## δ′-Al3Li (Pm-3m, no. 221)
HSEsol results
single-crystal elastic constant C33: 151 GPa
single-crystal elastic constant C44: 41.4 GPa
single-crystal elastic constant C66: 41.4 GPa

## NaCl-type lithium iodide
SCAN results
single-crystal elastic constant C33: 38.2 GPa
single-crystal elastic constant C44: 14.6 GPa
single-crystal elastic constant C66: 14.6 GPa
measured: C44 = 14.07 GPa (NaCl type, single crystal, 295 K)

## BaFeO10Si4 (P4/ncc, no. 130)
r²SCAN+rVV10 results
single-crystal elastic constant C33: 96.5 GPa
single-crystal elastic constant C44: 20.3 GPa
single-crystal elastic constant C66: 46.1 GPa

## AgGeYb (P-62m, no. 189)
AM05 results
single-crystal elastic constant C33: 110 GPa
single-crystal elastic constant C44: 55.9 GPa
single-crystal elastic constant C66: 35.1 GPa
measured: C33 = 39.7 GPa (ZrNiAl type, single crystal, 4.2 K, ultrasonic phase comparison), C44 = 34.4 GPa (single crystal, 4.2 K, zero magnetic field, ultrasonic phase comparison), C66 = 25 GPa (hexagonal, single crystal, 4.2 K, zero field, ultrasonic phase comparison)

## YAG (YAG)
BLYP results
single-crystal elastic constant C33: 290 GPa
single-crystal elastic constant C44: 105 GPa
single-crystal elastic constant C66: 105 GPa
measured: C44 = 115 GPa (cubic)

## MgCr2O4 (magnesium chromite) (Cmcm, no. 63)
rVV10 results
single-crystal elastic constant C33: 349 GPa
single-crystal elastic constant C44: 115 GPa
single-crystal elastic constant C66: 113 GPa

## hexagonal close-packed yttrium
PBE0 results
single-crystal elastic constant C33: 102 GPa
single-crystal elastic constant C44: 32.2 GPa
single-crystal elastic constant C66: 29.4 GPa
measured: C33 = 76.9 GPa, C44 = 24.31 GPa (hcp, single crystal, 300 K, adiabatic), C66 = 24.7 GPa (hexagonal, single crystal, 298 K)

## chalcopyrite AgGaSe2 (I-42d)
BLYP results
single-crystal elastic constant C33: 53.1 GPa
single-crystal elastic constant C44: 23.7 GPa
single-crystal elastic constant C66: 24.0 GPa
measured: C33 = 70.7 GPa (inelastic neutron scattering), C44 = 21.2 GPa (inelastic neutron scattering), C66 = 24.7 GPa (inelastic neutron scattering)

## Co2SiO4 (Pnma)
r²SCAN+U results
single-crystal elastic constant C33: 307 GPa
single-crystal elastic constant C44: 67.4 GPa
single-crystal elastic constant C66: 53.5 GPa

## CsCl-type CsI (Pm-3m)
HSEsol results
single-crystal elastic constant C33: 24.6 GPa
single-crystal elastic constant C44: 6.7 GPa
single-crystal elastic constant C66: 6.7 GPa
measured: C44 = 6.29 GPa (CsCl type, single crystal, 298 K)

## dolomite (calcium magnesium carbonate)
optB88-vdW results
single-crystal elastic constant C33: 113 GPa
single-crystal elastic constant C44: 42.2 GPa
single-crystal elastic constant C66: 68.7 GPa
measured: C33 = 115 GPa (Brillouin scattering), C44 = 39.8 GPa (dolomite)

## Au (Fm-3m)
optB88-vdW results
single-crystal elastic constant C33: 154 GPa
single-crystal elastic constant C44: 24.1 GPa
single-crystal elastic constant C66: 24.1 GPa
measured: C44 = 42 GPa (fcc)